Crystal  Space group  Functional  Mean atomic volume [Å3/atom]  expt.
Rh  Fm-3m  rev-vdW-DF2  14  volume 13.75 Å³/atom (diffraction)